First-principles data

- MgTa2N4 (space group Cmcm, #63): r2SCAN net magnetization 0.00 μ_B/atom
- double perovskite Sr2CaMoO6: r2SCAN+rVV10 computed band gap 2.78 eV; vs experiment: band gap 2.7 eV (powder, diffuse reflectance)
- Sr2Bi2O5 (space group P21/m): G0W0 with spin-orbit coupling computed band gap 3.93 eV
- Sr2Ga2O5 (space group Pbca): HSE06 net magnetization 0.00 μ_B/atom